First-principles data

1. tetragonal PtMnSb (space group No. 119): DFT (r2SCAN) (remark: not the ground state) magnetic moment 0.00 μ_B/atom; vs measured: PtMnSb (F-43m): net moment = 1.37 μB/atom (at 2 K, by SQUID magnetometry, on a single crystal)
2. monoclinic Al5NP3As (space group No. 8): GFN1-xTB (tight binding) softest optical mode frequency at q = 0 (negative if unstable) 71.11 cm⁻¹
3. niobium, -0.75% biaxial strain in the (001) plane: WC mean density of states in a window of roughly ±0.2 eV centred on EF 1.463 states/eV per atom, average band velocity magnitude at EF 5.778 10⁵ m/s
4. orthorhombic ordered W0.75Mo0.25Se2 (space group No. 44), -1.5% biaxial strain in the (010) plane: PBE+D3(BJ) longest Se bond length in the first coordination shell 2.528 angstrom, ε⊥ (normal to the (010) plane) 0.612 %
5. trigonal ordered MoS1.5Se0.5 (space group No. 156), +3% biaxial strain in the (0001) plane: PBE+D3(BJ) lattice parameter a 3.274 angstrom, lattice constant c 12.11 angstrom, ρ 5.423 g/cm³, average nearest-neighbor distance 2.443 angstrom, min. Se–1NN distance 2.536 angstrom, longest Se bond length in the first coordination shell 2.536 angstrom
6. PtIrGeSi (space group Pm): SevenNet-l3i5 (machine-learned potential) bulk modulus B 163 GPa
7. rhombohedral Li2GeMoS6 (space group No. 146): MS2 (remark: doubtful: the gap is so narrow that the bands may be crossed or inverted) calculated minimum direct band gap 0.152 eV
8. LiPd2FeO4 (space group C2/m), +1% biaxial strain in the (010) plane: DFT (PBE) magnetic moment 0.29 μ_B/atom
9. rock-salt vanadium nitride (space group No. 225), on the lattice of VC: DFT (PBEsol) D(EF) 0.867 states/eV per atom, average band velocity magnitude at EF 4.545 10⁵ m/s
10. orthorhombic Tm4Ho8Ni5Sb (space group No. 71): DFT (PBE) lattice parameter a 9.271 angstrom, unit-cell parameter b 9.485 angstrom, lattice constant c 9.800 angstrom
11. rhombohedral Cd6Se5Te (space group No. 146), +3% uniaxial strain along [0001]: DFT (PBE) calculated minimum direct band gap 0.485 eV
12. CoNiBr4, sheet, +2.25% biaxial strain in its plane: PET-OMat-S (machine-learned potential) energy relative to the unstrained structure 6.713 meV per atom, mean in-plane 2D stress (positive = tensile) 1.136 N/m
13. cubic Au4NBr (space group No. 215): revPBE heat of formation 0.60 eV/atom
14. orthorhombic ordered InP0.875As0.125 (space group No. 42): DFT (PBEsol) heat of formation -0.20 eV/atom
15. rhombohedral ordered Mg0.5Hg0.5S (space group No. 160): DFT (PBE) conduction-band effective mass 0.13 m0
16. orthorhombic Hg6SeTe5 (space group No. 65): DFT (r2SCAN) volume per atom 27.6 A^3/atom